1. Cu3Sn4O12 in Im-3, Ge substituting for Sn, 25% Ge: SCAN density of states within about 0.4 eV of the Fermi level 0.219 states/eV per atom, spin polarisation near the Fermi level 97.00 %, net spin moment of the cell 1 μB, largest spin moment on one atom 0.255 μB
2. wurtzite gallium monophosphide: PBE volume 20.8 Å³ per atom; vs expt.: GaP (F-43m): volume = 20.24 Å³/atom (diffraction)
3. cubic metallic silver in Fm-3m, No. 225: PBEsol lattice constant a 4.050 Å; vs expt.: a = 4.086 Å (fcc)
4. (11-20) trigonal CdHgSeTe surface in P3m1, No. 156, d_slab = 8.8 Å: PBEsol ionization energy 5.37 eV
5. (010) monoclinic Te2As2S surface in C2/m, No. 12, d_slab = 7.7 Å: HSE06@PBE calculated smallest direct gap 1.349 eV
6. trigonal TiWCu in P3m1, No. 156: PBE density of states within about 0.4 eV of the Fermi level 1.093 states/eV per atom
7. monoclinic NiCdSb4 in P2_1/c, No. 14: PBE volume 24.9 Å³ per atom
8. CdPbSnS3 in Pm: r²SCAN volume 24.5 Å³ per atom
9. α-stannous sulfide: PBEsol (remark: doubtful: it includes the strain energy of another functional's geometry) formation energy -0.48 eV per atom; vs expt.: formation enthalpy = -100 kJ/mol (298 K)
10. Pb8Se5S3, sheet: revTPSS electron effective mass 0.14 electron masses
11. trigonal WMoSe2S2 in P3m1, No. 156, bromine incorporated on the sulfur sublattice (site 2 of 4), site fraction 1/12: PBEsol0 (remark: doubtful) net spin moment of the cell 1 μB, largest spin moment on one atom 0.208 μB
12. cubic AgAu3Cd4Sb4 in P-43m, No. 215: PBE calculated band gap 0.00 eV
13. (101) tetragonal ditantalum silicide surface in I4/mcm, No. 140, d_slab = 5.8 Å: PBEsol surface energy 2.86 J/m²
14. orthorhombic NbPt2Si3 in Pmc2_1, No. 26, neutral missing platinum atom (10-fold site), 24-atom simulation cell, with respect to the elemental phases: PET-OMat-S (machine-learned potential) formation energy 2.25 eV
15. trigonal B6N3Sb2P in P31m, No. 157: PBE+rVV10L (remark: doubtful: it includes the strain energy of another functional's geometry) energy of mixing from B2NP and B2NSb in the P3m1 structure 52.52 meV/atom
16. monoclinic AlIn2GaN4 in Cm, No. 8: LDA (remark: doubtful: it includes the strain energy of another functional's geometry) energy of mixing from In3GaN4 and Al3GaN4 in the Pm structure 42.90 meV/atom